Measurements on CaMnSi (P4/nmm) find a volume of 20.82 Å³/atom (diffraction). At the PBEsol level, CaMnSi [P4/nmm] shows a mean atomic volume of 19.1 Å3/atom.
Experiment gives Mg2Si (Fm-3m) a volume of 21.34 Å³/atom (diffraction). According to MACE-MPA-0+D3(BJ) (machine-learned potential), beta-Mg2Si has a mean atomic volume of 20.3 Å3/atom.
According to Stillinger-Weber (force field), Hg2SeTe [P3m1] has a mean atomic volume of 30.8 Å3/atom.
According to PBEsol, PbZrBa2O6 [P4/mmm] has a mean atomic volume of 15.1 Å3/atom.
According to PBEsol, NiFe2Co3 [Pmm2] has a mean atomic volume of 10.7 Å3/atom.
At the r²SCAN level, Al2GaSbAs2 [I-4m2] shows a mean atomic volume of 25.0 Å3/atom.
When ZnGeN2 (Pna21) is measured, the volume is 11.40 Å³/atom (diffraction). At the PBE level, beta-NaFeO2-type ZnGeN2 shows a mean atomic volume of 11.7 Å3/atom.
At the revPBE+D3(BJ) level, In4Sb3P [P-43m] shows a mean atomic volume of 32.4 Å3/atom.
According to PBE, Ca2Si3C [R32] has a mean atomic volume of 18.0 Å3/atom.
At the PET-OMAD-S (machine-learned potential) level, SnGeO4 [Cmmm] shows a mean atomic volume of 10.8 Å3/atom.
Experiment gives ReAgO4 (I41/a) a volume of 14.18 Å³/atom (297 K, diffraction). According to PBEsol, scheelite-type ReAgO4 has a mean atomic volume of 13.5 Å3/atom.
According to LDA, Cu6BrCl5 [P31m] has a mean atomic volume of 18.5 Å3/atom.
At the MACE-MPA-0 (machine-learned potential) level, AlInGa2O6 [Cm] shows a mean atomic volume of 11.6 Å3/atom.
According to PBE, NiPtFe2 [C2/m] has a mean atomic volume of 12.8 Å3/atom.
At the PET-OMAD-S (machine-learned potential) level, Al3InAs4 [I-42m] shows a mean atomic volume of 24.1 Å3/atom.
Experiment gives Li2CO3 (C2/c) a volume of 9.74 Å³/atom (diffraction). According to PBEsol, zabuyelite (Li2CO3) has a mean atomic volume of 9.7 Å3/atom.